MnNaRbH6 (F-43m) by DFT (PBEsol) => density 2.231 g/cm³, mean distance to the nearest neighbour 1.907 Å, lattice constant a 7.961 Å, mean distance from the Rb site to its 12 nearest neighbours 2.836 Å
In5BN5As (Cm) by TM => density of states within about 0.4 eV of the Fermi level 0.084 states/eV per atom
CdAg2SiO4 (I-4) by MACE-MPA-0 (machine-learned potential) => formation energy -1.41 eV per atom
YAgSe2 (R-3m) by WC => calculated smallest direct gap 2.013 eV
BiIn2Se (R-3m) by HSE06 hybrid DFT (remark: doubtful) => density of states within about 0.2 eV of the Fermi level 0.311 states/eV per atom
Sn3Zn6In2Sr4Ge5 (Fmm2), +1.5% biaxial strain in the (001) plane, other dimensions held by HSE06 hybrid DFT => calculated band gap 0.00 eV
TlSrO6I (P312) by r2SCAN meta-GGA => volume 15.3 Å³ per atom
V2CuO6 (P-1), +2% uniaxial strain along [001] by HSE06 hybrid DFT (remark: doubtful) => hole mass (harmonic mean over directions) 2.598 m_e
SnBaO3 (R-3) by mBEEF => volume 16.4 Å³ per atom [experiment: SnBaO3 (Pm-3m): volume = 13.87 Å³/atom (diffraction)]
Zn2Hg2S3Te (R3m), -1% biaxial strain in the (11-20) plane by r2SCAN meta-GGA => lattice constant a 4.064 Å, lattice constant c 40.70 Å, density 6.399 g/cm³, mean distance to the nearest neighbour 2.433 Å, shortest distance from Zn to its first shell of neighbours 2.305 Å, longest distance from Zn to its first shell of neighbours 2.453 Å
Cu5AgNi2 (C2/m), +3% uniaxial strain along [001] by EAM (force field) => volume 12.6 Å³ per atom
Mo (Im-3m) by r2SCAN meta-GGA => lattice constant a 3.155 Å, density 10.15 g/cm³, mean distance to the nearest neighbour 2.732 Å, shortest distance from Mo to another atom 2.732 Å [experiment: a = 3.147 Å (bcc, powder, 298 K, filings annealed 1000 C for 3 h), density = 10.28 g/cm³]
Mg5RhZn (P4/mmm) by HSE06 hybrid DFT => calculated band gap 0.00 eV
Ga6Al2As5Sb3 (R3m), on the lattice of Ga6Al2P5Sb3 by HSE06 hybrid DFT => calculated band gap 0.57 eV
SnAuPd (R3m) by MS-PBEl => density of states within about 0.2 eV of the Fermi level 0.406 states/eV per atom, mean Fermi velocity 8.946 10⁵ m/s
CrGeO3 (Pmma), spins alternating (100) planes by r2SCAN+rVV10 => net magnetic moment 0.00 μB per atom
NaClF6 (R-3m) by HSE06 hybrid DFT => calculated smallest direct gap 4.470 eV
delafossite CuYO2 (R-3m) by DFT (PBEsol) (remark: doubtful) => hole mass (harmonic mean over directions) 1.644 m_e
Al4IrRh3 (P4/mmm) by TM => volume 13.2 Å³ per atom
Ta2PbBaS6 (P4/mmm) by r2SCAN meta-GGA => formation energy -1.21 eV per atom
SnGeSe2 (C2) by r2SCAN meta-GGA => energy relative to the C2/m order -15.34 meV/atom
CrMnSb2O8 (Cmmm), +1.5% shear strain between [010] and [100] by HSE06 hybrid DFT => net magnetic moment 0.58 μB per atom
NiPd2RuSi4 (Pm) by DFT-LDA => density of states within about 0.4 eV of the Fermi level 0.278 states/eV per atom
B2 FeCo by DFT (PBEsol) => net magnetic moment 2.24 μB per atom [experiment: saturation moment per atom = 2.5 μB (ordered CsCl type, 298 K, atomically ordered, approximate value)]
Al3Au4La (P4/mmm) by DFT (PBEsol) => density of states within about 0.2 eV of the Fermi level 0.542 states/eV per atom, shear modulus (Hill average) 28.69 GPa, Young's modulus (Hill average) 78.93 GPa, elastic constant C11 146.7 GPa, elastic constant C12 66.50 GPa, elastic constant C13 91.13 GPa
SiS2 (C2/m) by DFT (PBEsol) => elastic Debye temperature 517.8 K
Pt3Al5 (Cmmm) by SevenNet-l3i5 (machine-learned potential) => shear modulus (Hill average) 20.99 GPa, Young's modulus (Hill average) 60.07 GPa, Poisson's ratio (Hill average) 0.431, longitudinal speed of sound in a polycrystal 4.133 km/s, transverse speed of sound in a polycrystal 1.440 km/s, elastic Debye temperature 198.6 K
C6H3I3 (P2_12_12_1), at 4.5 GPa by PET-MAD-S 1.6+D3(BJ) (machine-learned potential) => volume 14.8 Å³ per atom [experiment: C6H3I3 (P212121) at ambient pressure: volume = 18.62 Å³/atom (161 K, diffraction)]
Co2ZrMg (Fm-3m) by EAM (force field) => bulk modulus 136 GPa
BiSeCl (P2_1/m) by rev-vdW-DF2 => median energy of the optical transitions 3.870 eV
CO2 (P4_2/mnm), started as P42/mnm by rVV10 => volume 14.0 Å³ per atom [experiment: CO2 (Pa-3): volume = 14.82 Å³/atom (150 K, diffraction)]
SnSi3O8 (P2/m) by HSE06@PBE => calculated band gap 5.10 eV